Computed values

Fe<sub>3</sub>Mn (C2/m, monoclinic), uniaxial [001] strain of +3%
functional: DFT-PBE
average volume per atom: 11.2 Å^3/atom

ordered SnSe<sub>0.5</sub>Te<sub>0.5</sub> (R-3m, rhombohedral)
functional: DFT-PBEsol
average volume per atom: 28.4 Å^3/atom

CdGe<sub>4</sub>Ni<sub>3</sub>Se<sub>8</sub> (Pm, monoclinic)
functional: DFT-PBE
average volume per atom: 23.5 Å^3/atom

In5GaPAs5 (P3m1), -0.75% biaxial strain in the (0001) plane
functional: PET-OMat-S+D3(BJ) (machine-learned potential)
average volume per atom: 26.9 Å^3/atom

In2MoO6 (P42/mnm)
functional: DFT-r2SCAN
average volume per atom: 12.3 Å^3/atom

Li<sub>2</sub>O<sub>6</sub>TaV (R3, rhombohedral)
functional: DFT-PBE
average volume per atom: 10.3 Å^3/atom

N<sub>2</sub>SiZn (P-6m2, hexagonal)
functional: optB88-vdW
average volume per atom: 11.9 Å^3/atom

rock-salt HRb, under biaxial strain of +0.75% in the (001) plane
functional: vdW-DF-cx
average volume per atom: 27.3 Å^3/atom
experiment: unstrained HRb (Fm-3m): volume = 27.35 Å³/atom (298 K, diffraction)

ordered Ta<sub>0.5</sub>Nb<sub>0.5</sub>N (P-6m2, hexagonal)
functional: vdW-DF-cx
average volume per atom: 10.6 Å^3/atom

AsFeLi (P4/nmm, tetragonal)
functional: DFT-PBEsol
average volume per atom: 14.1 Å^3/atom
experiment: volume = 14.94 Å³/atom (100 K, diffraction)

perovskite F<sub>3</sub>KNi (Pm-3m, cubic)
functional: DFT-PBE
remark: doubtful
average volume per atom: 13.1 Å^3/atom

Ga<sub>4</sub>N<sub>5</sub>Y (R-3m, rhombohedral)
functional: DFT-PBE
average volume per atom: 10.9 Å^3/atom